BaMn2P2 in I4/mmm, #139 / r2SCAN+rVV10 / effective hole mass mh* along the direction of largest mass 1.60 m0 / vertical energy spacing from the valence band edge to the next band below 0.22 eV / minimum CB to CB+1 separation ΔE_min around the CBM 0.22 eV / minimum splitting between the top two valence bands near the VBM 0.04 eV / abs(Ec↑ − Ec↓) 0.00 eV / splitting between the spin-up and spin-down valence band maxima 0.00 eV
iodine bromide (IBr) in Cmcm, #63 / r2SCAN+D4 (remark: without LO-TO splitting) / top zone-centre optical mode 182 cm⁻¹
silver dimolybdate (Ag2Mo2O7) in P21/c, #14 / r2SCAN+rVV10 / cell volume per atom 13 Å^3/atom; vs measured: Ag2Mo2O7 (P-1): volume = 13.36 Å³/atom (diffraction)
chalcopyrite silver aluminium sulfide in I-42d, #122 / r²SCAN (remark: without LO-TO splitting) / top zone-centre optical mode 441 cm⁻¹
Li2SrCaN2 in P4mm, #99 / r²SCAN / mass per unit volume 3.56 g/cc / formation energy ΔEcp relative to the most competing phases 107 meV/atom / cohesive energy of the solid 3.35 eV per atom
alpha-terbium metaborate / r2SCAN, of the electrons alone, at long wavelengths / optical anisotropy Δn 0.084 / real part of the refractive index 1.777
LuNbN2 in P63/mmc, #194 / r2SCAN+rVV10 / computed Kane energy EP of the lowest direct interband transition 5.11 eV
stannite-type Cu2CdSiTe4, temperature: 600, doping: 20 / a constant relaxation time in r2SCAN / n-type Seebeck coefficient S (CRTA, n = 10²⁰ cm⁻³, T = 600 K) -120 uV/K / thermopower at 600 K for hole doping of 10²⁰ cm⁻³ within the constant scattering time approximation 244 uV/K
rubidium astatide (RbAt) in Fm-3m, #225 / r2SCAN+rVV10 / pressure derivative of the average refractive index (dn/dP) 42.98 10⁻³ per GPa / stress-optical constant C_max 14.68 per TPa / maximum acousto-optic figure of merit M2 for longitudinal waves 43 10⁻¹⁵ s³/kg
orthorhombic copper germanium selenide / r²SCAN / mass per unit volume 5.60 g/cc / formation energy ΔEcp relative to the most competing phases 12 meV/atom / cohesive energy of the solid 3.50 eV per atom / DOS at EF 0.12 per eV per atom; vs measured: density = 5.57 g/cm³
AgO in Cccm / r²SCAN / magnetization M 0.0 Bohr magnetons per atom
ThRu3C in Pm-3m, #221 / r²SCAN / flat-surface solar absorptance 50 % / quasi-static Q_LSPR (−ε1/ε2) at 633 nm 0.00 / reflectivity R(λ = 633 nm) 45 % / luminous transmittance in daylight (10 nm film) 27 %
zircon (ZrSiO4) / r²SCAN / E_form -3.4 eV per atom; vs measured: formation enthalpy = -2034.2 kJ/mol (zircon, 298 K)
LiTiBO4 in I-4 / r²SCAN / computed smallest direct band-gap energy Eg,dir 4.52 eV
titanium monophosphide (TiP) in P63/mmc, #194 / r²SCAN / minimum eigenvalue of the electron-phonon resistivity tensor ρe-ph at 300 K 24.81 μΩ cm
Li5Zn4Ta7O24 in R3, #146 / r²SCAN / E_form -2.7 eV per atom
CeTi2O6 in P-31m, #162 / r²SCAN / E_form -3.4 eV per atom; vs measured: CeTi2O6 (C2/m): formation enthalpy = -2949 kJ/mol, or -3.396 eV/atom (298 K, oxide melt drop solution calorimetry)
IrAl4Ge in I4/mcm, #140 / r²SCAN / cell volume per atom 17 Å^3/atom
hexagonal molybdenum phosphide / r²SCAN / magnetization M 0.0 Bohr magnetons per atom
BaPd2P2 in I4/mmm, #139 / r2SCAN, for the best-conducting or the mean polarisation (remark: above a zero of ε1 at 1.80 eV that is too damped to count) / lowest plasmon energy ħω_p (highest-conductivity or averaged polarization) 12.32 eV
Rh2Al9 in P21/c / r²SCAN / magnetization M 0.0 Bohr magnetons per atom
Sc3BN in I4mm, #107 / linear response in PBEsol / electron-phonon coupling constant λ 0.69
La3Ge2Cl3 in C2/m, #12 / r2SCAN+rVV10 / mass per unit volume 5.45 g/cc / formation energy ΔEcp relative to the most competing phases 56 meV/atom / cohesive energy of the solid 4.98 eV per atom / DOS at EF 0.31 per eV per atom
LiSrN in P42/mmc / r2SCAN with independent particles and rev-vdW-DF2's gap / ε∞ (IPA) 6.55 / polarization-dependent absorption edge shift 0.39 eV
MoAl in P4/mmm, #123 / r²SCAN / magnetization M 0.0 Bohr magnetons per atom
niobium oxide diiodide (NbOI2) in C2, #5 / r2SCAN+rVV10 / electron effective mass in the lightest direction 0.47 m0 / effective electron mass mn* in the direction of largest mass 11.64 m0 / electron DOS mass 2.07 m0 / energy separation to the next conduction band at the CBM 0.53 eV / minimum CB to CB+1 separation ΔE_min around the CBM 0.24 eV / lowest hole effective mass in any crystal direction 1.16 m0
NaOsAlH6 in R3, #146 / r²SCAN / magnetization M 0.0 Bohr magnetons per atom
BaSn in Pm-3m, #221 / r2SCAN+rVV10 / flat-surface solar absorptance 37 % / quasi-static Q_LSPR (−ε1/ε2) at 800 nm 0.52
POBr9 in P-1, #2 / HSE06 / computed band gap Eg 2.6 eV
CsGaOCl2 in Pbcm / r²SCAN / E_form -2.0 eV per atom
Na2PbPoSe4 in Cmmm, #65 / r2SCAN+rVV10 / E_form -0.7 eV per atom
HgPd2Te3 in P-3m1, #164 / r2SCAN+rVV10 / magnetization M 0.0 Bohr magnetons per atom